CsCuS6 in P-1, no. 2 / B3LYP (remark: it relaxed far from the starting structure) / a-axis length: 7.927 angstrom / lattice parameter b: 16.490 angstrom / lattice parameter c: 11.528 angstrom / unit cell angle ∠(b, c): 76.27 degrees / β: 83.10 degrees / angle between the a and b axes: 82.19 degrees
Ta5Ge3 in I4/mcm, no. 140 / vdW-DF3-opt2 / a-axis length: 6.628 angstrom / lattice parameter c: 12.010 angstrom; vs measured: a = 6.6, c = 12.01 Å (α, tetragonal)
CePt in Cmcm, no. 63 / r²SCAN+rVV10 / a-axis length: 3.867 angstrom / lattice parameter b: 11.111 angstrom / lattice parameter c: 4.401 angstrom; vs measured: a = 3.884, b = 10.845, c = 4.516 Å (diffraction, on the paper's own axes)
Cu3N in Pm-3m, no. 221 / DFT (r2SCAN) / a-axis length: 3.793 angstrom; vs measured: a = 3.81 Å (D0_9)